Calculated properties

Crystal	Symmetry	Case	experiment	Functional	Remark	Result
ordered Mg0.5Zn0.5O	P3m1, No. 156	Cu substitutional on Zn (Cu_Zn), 1/9 substitution	Mg0.5Zn0.5O (alloy): band gap 4.5 eV (film, metastable solid solution)	DFT (PBE)	-	calculated widest gap near the Fermi level 1.015 eV; calculated gap between filled and empty levels 0.000 eV
ordered SnS1.25Se0.75	R3m, No. 160	Br substitutional on S (Br_S) (site 3 of 3), x_Br = 10%	undoped SnS1.25Se0.75 (alloy, P-3m1): optical gap 1.71 eV (300 K, piezoreflectance)	DFT (PBE)	-	calculated widest gap near the Fermi level 0.556 eV; calculated gap between filled and empty levels 0.000 eV
Al3As2Sb	P3m1, No. 156	Be substitutional on Al (Be_Al) (next to 4 As), x_Be = 16.7%	-	PW91	doubtful	calculated widest gap near the Fermi level 0.419 eV
wolframite-type manganese tungsten oxide	-	-	-	LAK	-	calculated widest gap near the Fermi level 1.148 eV; calculated gap between filled and empty levels 1.148 eV
CdTe (cadmium(II) telluride)	I-4m2, No. 119	In substitutional on Cd (In_Cd), (001)-oriented, in-plane biaxial strain of +0.75%, 1 of 16 sites doped	undoped CdTe (phase not stated): band gap 1.5 eV (rounded value)	DFT (PBEsol)	-	calculated widest gap near the Fermi level 0.446 eV; calculated gap between filled and empty levels 0.000 eV
CrAlO2Cl2	Pmm2, No. 25	Co substitutional on Cr (Co_Cr), 1/4 substitution	-	vdW-DF-C09	-	calculated widest gap near the Fermi level 0.619 eV; calculated gap between filled and empty levels 0.179 eV
ordered W0.5Mo0.5O3	Pc, No. 7	neutral interstitial W (W_i), supercell size: 32 atoms	-	r2SCAN meta-GGA	-	calculated widest gap near the Fermi level 1.909 eV; calculated gap between filled and empty levels 0.000 eV
Li5TiP3	P-1, No. 2	neutral Li-site vacancy (V_Li) (site 2 of 3), supercell size: 36 atoms	-	DFT-LDA	-	calculated widest gap near the Fermi level 0.645 eV; calculated gap between filled and empty levels 0.000 eV
ordered In0.5Ga0.5Se	R3m, No. 160	-	-	optB88-vdW	-	calculated widest gap near the Fermi level 0.339 eV; calculated gap between filled and empty levels 0.339 eV
ordered Ba0.5Sr0.5TiO3	P4mm, No. 99	neutral Ti-site vacancy (V_Ti) (5-fold site), supercell size: 30 atoms	Ba0.5Sr0.5TiO3 (alloy, Pm-3m): optical gap 3.2 eV (film, spin-coated at 8000 rpm on Si, annealed at 850 C, Tauc plot from reflectance)	HSE06 hybrid DFT	-	calculated widest gap near the Fermi level 0.900 eV; calculated gap between filled and empty levels 0.000 eV; net spin moment of the cell 4 μB; largest spin moment on one atom 0.747 μB
ordered Sr0.5Ca0.5O	R-3m, No. 166	N substitutional on O (N_O), 1/14 substitution	-	r2SCAN meta-GGA	-	calculated widest gap near the Fermi level 1.771 eV; calculated gap between filled and empty levels 1.107 eV
ordered Ba0.5Sr0.5Cl2	P4/mmm, No. 123	-	-	DFT (PBEsol)	-	calculated widest gap near the Fermi level 5.013 eV; calculated gap between filled and empty levels 5.013 eV
SnGeSiN4	P21/m	-	-	r2SCAN meta-GGA	-	calculated widest gap near the Fermi level 2.384 eV; calculated gap between filled and empty levels 2.384 eV
Ge3F8	P21/c, No. 14	-	-	MS2	-	calculated widest gap near the Fermi level 4.568 eV; calculated gap between filled and empty levels 4.568 eV
orthorhombic Li2NiO2	-	neutral Li-site vacancy (V_Li), supercell size: 45 atoms	-	AM05	-	calculated widest gap near the Fermi level 0.446 eV; calculated gap between filled and empty levels 0.000 eV
ordered MoSe0.5Te1.5	P3m1, No. 156	-	-	vdW-DF	-	calculated widest gap near the Fermi level 0.603 eV; calculated gap between filled and empty levels 0.603 eV
α-quartz GeO2	P3121	F substituting for O, 1 in 18	undoped GeO2 (hexagonal, quartz type, P3121): band gap 6.6 eV	DFT (PBE)	-	calculated widest gap near the Fermi level 2.974 eV; calculated gap between filled and empty levels 0.000 eV
ordered AlP0.25As0.75	R3m, No. 160	Se substitutional on P (Se_P), 1/4 substitution	-	r2SCAN0	-	calculated widest gap near the Fermi level 1.919 eV; calculated gap between filled and empty levels 0.000 eV
SnSiO4	P2	-	-	PBE+D3	-	calculated widest gap near the Fermi level 2.850 eV; calculated gap between filled and empty levels 2.850 eV
BP (boron monophosphide)	I-4m2, No. 119	neutral B-site vacancy (V_B), biaxially strained by +1.5% in the (001) plane, cell of 32 atoms	undoped BP (adamantine, F-43m): band gap 2.0 eV (300 K)	HSE06+D3(BJ)-ATM	doubtful: the moment doesn't fit the electron count, so bands are partly filled on this k-mesh	calculated widest gap near the Fermi level 0.539 eV; calculated gap between filled and empty levels 0.000 eV; net spin moment of the cell 0.750 μB; largest spin moment on one atom 0.057 μB
B3 aluminium arsenide	-	neutral As antisite on the Al site (As_Al), supercell size: 32 atoms	undoped AlAs (F-43m): band gap 2.2 eV (298 K)	HSE06@PBE	-	calculated widest gap near the Fermi level 0.762 eV; calculated gap between filled and empty levels 0.762 eV
KAlF4 (potassium aluminium tetrafluoride)	I-4m2, No. 119	-	-	r2SCAN+rVV10	-	calculated widest gap near the Fermi level 7.476 eV; calculated gap between filled and empty levels 7.476 eV
Ba2BiSbO4Cl2	Amm2	-	-	DFT (PBEsol)	-	calculated widest gap near the Fermi level 3.013 eV; calculated gap between filled and empty levels 3.013 eV
ordered MgPbS0.5Se1.5	P1, No. 1	neutral S-site vacancy (V_S) (next to 3 Mg and 3 Pb), supercell size: 32 atoms	-	HSE06@PBE	-	calculated widest gap near the Fermi level 0.772 eV; calculated gap between filled and empty levels 0.772 eV